Simulation summary

crystal  symmetry  system  theory  remark  result  experimental value
alpha-Ge$_3$N$_4$  -  at 8 GPa  DFT-PBEsol  -  wavenumber of the lowest-lying optical phonon at the Brillouin zone centre (negative if imaginary) 106.2 cm⁻¹  -
Pb$_3$Ge$_5$  C222  -  SevenNet-l3i5 (machine-learned potential)  -  wavenumber of the lowest-lying optical phonon at the Brillouin zone centre (negative if imaginary) -26.11 cm⁻¹  -
wurtzite MgO  P63mc  +3% biaxial strain in the (11-20) plane  DFT-PBEsol  -  wavenumber of the lowest-lying optical phonon at the Brillouin zone centre (negative if imaginary) 172.3 cm⁻¹  -
ordered Mg$_{0.5}$Zn$_{0.5}$GeO$_3$  R3  -  DFT-PBEsol  -  wavenumber of the lowest-lying optical phonon at the Brillouin zone centre (negative if imaginary) 133.2 cm⁻¹; average electronic part of the relative permittivity 4.001; zero-frequency electronic refractive index (directional average) 2.000; birefringence (n$_e$ − n$_o$) -0.064  -
ZnNiAg  P$\bar{6}$2m  -  SevenNet-0 (machine-learned potential)  -  wavenumber of the lowest-lying optical phonon at the Brillouin zone centre (negative if imaginary) 73.08 cm⁻¹  -
Sn$_2$Y$_3$Ca$_3$  Pmmm  -  PET-OMat-S (machine-learned potential)  -  wavenumber of the lowest-lying optical phonon at the Brillouin zone centre (negative if imaginary) 65.13 cm⁻¹  -
ZB InP  -  -1% uniaxial strain along [110]  GFN1-xTB (tight binding)  -  wavenumber of the lowest-lying optical phonon at the Brillouin zone centre (negative if imaginary) 333.6 cm⁻¹  -
Sr$_2$GeTiO$_6$  P$\bar{3}$m1  -  SevenNet-l3i5 (machine-learned potential)  -  wavenumber of the lowest-lying optical phonon at the Brillouin zone centre (negative if imaginary) -94.16 cm⁻¹  -
AlCoMo  P31m  -  MACE-MPA-0 (machine-learned potential)  -  wavenumber of the lowest-lying optical phonon at the Brillouin zone centre (negative if imaginary) 67.79 cm⁻¹  -
Al$_2$NiTi  I4/mmm  -  MEAM (force field)  doubtful: it relaxed to a cell whose proportions differ from the given one's by over 8%  wavenumber of the lowest-lying optical phonon at the Brillouin zone centre (negative if imaginary) 123.8 cm⁻¹  -
MgPb$_3$Se$_4$  R$\bar{3}$m  -  PET-MAD-S 1.6 (machine-learned potential)  -  wavenumber of the lowest-lying optical phonon at the Brillouin zone centre (negative if imaginary) 36.01 cm⁻¹  -
NbTiSi$_2$  Pmmm  +3% uniaxial strain along [010], other dimensions held  DFT (LDA)  -  wavenumber of the lowest-lying optical phonon at the Brillouin zone centre (negative if imaginary) -75.90 cm⁻¹  -
ordered Sn$_{0.25}$Si$_{0.5}$Ge$_{0.25}$O$_2$  C2  +3.6% uniaxial strain along [010], other dimensions held  PET-OMat-S (machine-learned potential)  -  wavenumber of the lowest-lying optical phonon at the Brillouin zone centre (negative if imaginary) 70.42 cm⁻¹  -
Ga$_8$N$_5$P$_3$  P3m1  -  PET-OMat-S (machine-learned potential)  -  wavenumber of the lowest-lying optical phonon at the Brillouin zone centre (negative if imaginary) 43.60 cm⁻¹  -
ordered Na$_{0.5}$Li$_{2.5}$P  P3m1  +2% biaxial strain in the (0001) plane, other dimensions held  DFT-PBEsol  -  wavenumber of the lowest-lying optical phonon at the Brillouin zone centre (negative if imaginary) 108.4 cm⁻¹; average electronic part of the relative permittivity 6.958; zero-frequency electronic refractive index (directional average) 2.638  -
anatase (TiO$_2$)  -  -2% uniaxial strain along [110]  DFT-PBEsol  -  wavenumber of the lowest-lying optical phonon at the Brillouin zone centre (negative if imaginary) 145.1 cm⁻¹  -
Ta$_4$GeC$_3$  P$\bar{4}$3m  -  PET-MAD-S 1.6 (machine-learned potential)  -  wavenumber of the lowest-lying optical phonon at the Brillouin zone centre (negative if imaginary) 96.75 cm⁻¹  -
VTaS$_5$  Amm2  -  SevenNet-0 (machine-learned potential)  -  wavenumber of the lowest-lying optical phonon at the Brillouin zone centre (negative if imaginary) -324.3 cm⁻¹  -
B1 InN  -  +1.5% biaxial strain in the (001) plane  SevenNet-0 (machine-learned potential)  -  wavenumber of the lowest-lying optical phonon at the Brillouin zone centre (negative if imaginary) 188.6 cm⁻¹  -
FeCo2Ni4Cu  Pmm2  -  EAM (force field)  -  wavenumber of the lowest-lying optical phonon at the Brillouin zone centre (negative if imaginary) 148.0 cm⁻¹  -
SnS$_2$  I$\bar{4}$2d  -  DFT-PBE  -  wavenumber of the lowest-lying optical phonon at the Brillouin zone centre (negative if imaginary) 64.88 cm⁻¹; average electronic part of the relative permittivity 5.215  SnS2 (P-3m1): electronic permittivity 7.6 (in the basal plane)
Bi$_2$O$_2$Se  I4/mmm  -  WC  -  wavenumber of the lowest-lying optical phonon at the Brillouin zone centre (negative if imaginary) 52.83 cm⁻¹  -
ScYTa2O8  C2  -  SevenNet-l3i5+D3(BJ) (machine-learned potential)  -  wavenumber of the lowest-lying optical phonon at the Brillouin zone centre (negative if imaginary) 106.9 cm⁻¹  -
ordered Cd$_{0.5}$Hg$_{0.5}$Te  P$\bar{4}$m2  +2% biaxial strain in the (100) plane  DFT-PBE  -  wavenumber of the lowest-lying optical phonon at the Brillouin zone centre (negative if imaginary) 19.81 cm⁻¹  -
VBiO$_4$  Cmmm  -  MACE-MPA-0 (machine-learned potential)  doubtful: it relaxed to a cell whose proportions differ from the given one's by over 8%  wavenumber of the lowest-lying optical phonon at the Brillouin zone centre (negative if imaginary) -54.90 cm⁻¹  -
Ba2Ag2PSb  P-6m2  -  SevenNet-0 (machine-learned potential)  -  wavenumber of the lowest-lying optical phonon at the Brillouin zone centre (negative if imaginary) 48.85 cm⁻¹  -
ordered Ga$_{0.5}$Al$_{0.5}$Sb  P$\bar{4}$m2  +1% uniaxial strain along [110]  DFT-PBE  -  wavenumber of the lowest-lying optical phonon at the Brillouin zone centre (negative if imaginary) 59.11 cm⁻¹  -
PtMoSi  F$\bar{4}$3m  -  DFT (LDA)  -  wavenumber of the lowest-lying optical phonon at the Brillouin zone centre (negative if imaginary) 224.8 cm⁻¹  -
NiSi  Pmmn  -  DFT (r2SCAN)  -  wavenumber of the lowest-lying optical phonon at the Brillouin zone centre (negative if imaginary) 180.8 cm⁻¹  -
GeSi2O6  C2  +2% uniaxial strain along [001], other dimensions held  DFT-PBE  -  wavenumber of the lowest-lying optical phonon at the Brillouin zone centre (negative if imaginary) 110.9 cm⁻¹  -
hcp Ag  -  -0.75% biaxial strain in the (0001) plane  PET-OMat-S (machine-learned potential)  -  wavenumber of the lowest-lying optical phonon at the Brillouin zone centre (negative if imaginary) 61.87 cm⁻¹  -
Ga$_3$AsP$_2$O$_{12}$  C2  +1.6% biaxial strain in the (100) plane  DFT-PBEsol  -  wavenumber of the lowest-lying optical phonon at the Brillouin zone centre (negative if imaginary) 45.30 cm⁻¹; average electronic part of the relative permittivity 2.859; zero-frequency electronic refractive index (directional average) 1.691  -